First-principles data

mBEEF gives Mg2ZrCu (P4/mmm) a formation enthalpy of -0.04 eV atom⁻¹.
r²SCAN+SOC gives Nb2Ta (C2/m) a near-Fermi-level density of states (DOS, window half-width ≈ 0.2 eV) of 1.390 states/eV per atom and an average vF of 4.674 10⁵ m/s.
Measurements on HfN (Fm-3m) find a Poisson's ratio of 0.28 (sound velocity) and a Debye temperature of 291 K (NaCl type, 298 K, diffraction, X-ray Debye-Waller factors). DFT-r2SCAN predicts that δ-HfN has a ν (Hill average) of 0.255, a longitudinal acoustic velocity (polycrystalline average) of 6.117 km s⁻¹, a polycrystalline shear wave velocity of 3.510 km s⁻¹ and a Debye temperature from elastic wave velocities of 514.6 K.
r²SCAN-L predicts that Hf3TaC4 (Pmmm) has a formation enthalpy of -1.05 eV atom⁻¹.
DFT (LDA) gives GaAl3BP5 (R3m) an average electron effective mass of 0.23 m_0.
SevenNet-0 (machine-learned potential) gives CaLaIr2 (Fm-3m) a lowest ω_opt(Γ) (< 0 if imaginary) of 38.84 cm^-1.
DFT-PBEsol predicts that Ta2NbV2 (Amm2) has a bulk modulus B0 of 196 GPa.
OFR2 gives Ru3Ir (P-6m2) a formation enthalpy of -0.03 eV atom⁻¹.